We ran PET-MAD-S 1.6 (machine-learned potential) on WMoS4 (space group Pmmn) (remark: doubtful: it includes the strain energy of another functional's geometry) and found that its enthalpy of formation is -0.96 eV/atom.

When a (11-20)-oriented surface of barium silver arsenide (BaAgAs) (space group P6$_3$/mmc, #194) (d$_{slab}$ = 11.4 Å) is calculated with DFT-r2SCAN, the mean NN distance is 2.829 Å, the slab thickness between the outermost nuclei is 9.334 Å and the shortest interatomic contact is 2.534 Å.

When ZnSc2O4 (space group Fd-3m) is calculated with DFT-PBE, the bulk modulus is 148 GPa.

We ran DFT-PBE on Cu3PS4 (space group Pmn21) and found that its mean atomic volume is 17.8 A^3/atom. In the lab, it shows a volume of 17.52 Å³/atom (diffraction).

When nitrogen incorporated on the sulfur sublattice in Nb$_2$SSe$_3$ (space group P3m1, #156) (substitution level 1/4) is calculated with GFN1-xTB (tight binding), the density of states within about 0.4 eV of the Fermi energy is 0.960 states/eV per atom.

We ran DFT-PBEsol on a (11-20)-oriented surface of magnesium cadmium selenide (MgCdSe$_2$) (space group P3m1, #156) (d$_{slab}$ = 4.3 Å) and found that its CBM depth below vacuum is 3.59 eV.

We ran DFT-PBEsol on HfZr$_2$Ti$_3$NiAl$_2$ (space group Amm2, #38) and found that its density of states within about 0.4 eV of the Fermi energy is 1.070 states/eV per atom and its ΔE$_{mix}$ vs. Amm2 Hf$_3$Ti$_3$NiAl$_2$ and Amm2 Zr$_3$Ti$_3$NiAl$_2$ is 6.454 meV/atom.

We ran PBE+D3(BJ) on a sheet of MoSeTe (space group R3m) (1 layer) (remark: doubtful) and found that its CBM depth below vacuum is 3.38 eV.

When iodine incorporated on the sulfur sublattice in NbWS$_2$Se$_2$ (space group P-6m2, #187) (substitution level 1/8) is calculated with DFT-PBEsol (remark: doubtful: it includes the strain energy of another functional's geometry), the substitution energy is 1.49 eV.

We ran r2SCAN+rVV10 on NaAgP$_4$Bi$_2$Se$_{12}$ (space group P1, #1) (remark: doubtful: it includes the strain energy of another functional's geometry) and found that its ΔE$_{mix}$ vs. P21 NaP$_2$BiSe$_6$ and P21 AgP$_2$BiSe$_6$ is 0.344 meV/atom.

We ran DFT-PBEsol on Zr$_2$CO (space group P4/mmm, #123) and found that its density of states within about 0.4 eV of the Fermi energy is 0.360 states/eV per atom.

When cubic BaTiO$_3$ is calculated with DFT (LDA), the lattice constant a is 3.945 Å. Measurements on BaTiO3 (Pm-3m) find a = 3.98 Å (perovskite (E2_1), indexed as cubic perovskite type).

We ran DFT-PBEsol on CsSrBrCl$_2$ (space group P4mm, #99) and found that its mean atomic volume is 37.7 A^3/atom.

When an atomically thin sheet of ScNbSe$_2$Te$_2$ (space group Pmn2$_1$, #31) (2-layer-thick film) is calculated with optB88-vdW (remark: doubtful), the density of states within about 0.2 eV of the Fermi energy is 0.320 states/eV per atom.

We ran DFT (LDA) on AlB3P4 (space group P-43m) (remark: doubtful) and found that its static dielectric constant is 10.3.

When Cr substituting for W (site 1 of 2) in WSiC2 (space group P3m1) (1 in 8) is calculated with SevenNet-l3i5 (machine-learned potential), the substitution energy is 0.42 eV.

When the (001) surface of GeSiN2O (space group P21) (14.4 Å film) is calculated with DFT-PBE, the CBM depth below vacuum is 3.69 eV.

We ran DFT-PBEsol on Al$_2$AsN (space group Cm, #8) and found that its density of states within about 0.4 eV of the Fermi energy is 0.054 states/eV per atom.

We ran r2SCAN+D3(BJ) on zirconium titanium selenide (Zr$_2$TiSe$_6$) (space group C2/m, #12) and found that its enthalpy of formation is -1.47 eV/atom.

We ran HSE06@PBE on ZrOSe(100) (space group P4/nmm, #129) (d$_{slab}$ = 3.6 Å) and found that its CBM depth below vacuum is 3.70 eV.

We ran DFT-PBE on a neutral missing manganese atom in manganese boride (MnB$_2$) (space group P6/mmm, #191) (B-rich limit, 24-atom supercell) (remark: not the ground state) and found that its defect formation enthalpy ΔH$_f$ is 0.20 eV.

We ran DFT-PBE on LiAg2 (space group P-3m1) and found that its lattice constant a is 2.906 Å and its unit-cell parameter c is 6.953 Å.

When the (10-10) surface of CaAgP (space group P-62m) (12.0 Å film) is calculated with PBE+D3(BJ) (remark: doubtful), the vacuum work function is 2.45 eV.

We ran DFT-r2SCAN on a (110) surface slab of RuRhAl$_2$ intermetallic (≈10 Å thick, Al → Ge substitution at the outermost Al sites) and found that its vacuum work function is 4.81 eV.

We ran DFT-PBEsol on Sn substituting for As (next to 3 Ga and 1 In) in In2GaSbAs2 (space group P3m1) (1 in 8) and found that its density of states within about 0.4 eV of the Fermi energy is 0.149 states/eV per atom.

When the (11-20) surface of CdZnS2 (space group R3m) (3.9 Å film) is calculated with PET-OMAD-S (machine-learned potential), the γ$_{surf}$ is 0.33 J/m2.

When body-centered tetragonal ZnO is calculated with DFT-PBEsol, the mean atomic volume is 12.3 A^3/atom. Measurements on ZnO (P63mc) find a volume of 11.90 Å³/atom (293 K, diffraction).

We ran DFT (LDA) on the (0001) surface of InGaO3 (space group R-3) (9.3 Å film) and found that its mean NN distance is 1.968 Å, its slab thickness between the outermost nuclei is 7.188 Å and its shortest interatomic contact is 1.892 Å.

We ran DFT-r2SCAN on Cs5Rb6NaO12 (space group Pmm2) and found that its enthalpy of formation is -1.14 eV/atom.

We ran r2SCAN+D3(BJ) on CdTeMoO$_6$ (space group P-42$_1$m, #113) (remark: doubtful) and found that its orientationally averaged effective hole mass (harmonic average) is 3.985 m0.

We ran MACE-MPA-0 (machine-learned potential) on a neutral missing ruthenium atom in Ru$_2$CoAl$_3$ intermetallic (space group Cmmm, #65) (24-atom supercell, referenced to the pure elements) and found that its defect formation enthalpy ΔH$_f$ is 1.59 eV.

When nickel incorporated on the iron sublattice in skutterudite FeSb$_3$ (substitution level 1/8) is calculated with DFT-r2SCAN, the largest atomic spin magnetic moment is 1.202 μB.